NaLiAg2Te2 in P-3m1, trigonal was studied in DFT (PBE), where its ΔEf equals -0.53 eV per atom.
HfZrSe4 in P-4m2, tetragonal (1 GPa) was studied in TASK, where its calculated Eg^dir equals 1.366 eV.
Within DFT (PBE), Zr2Co2In in P4/mbm, tetragonal is found to have a ΔEf of -0.36 eV per atom.
Within PET-OMat-S+D3(BJ) (machine-learned potential), 4H-zinc sulfide in P6_3mc, hexagonal is found to have an atomic volume of 19.5 Å^3/atom. Measurements on ZnS (P63mc) find a volume of 19.81 Å³/atom (4-layer polytype, diffraction).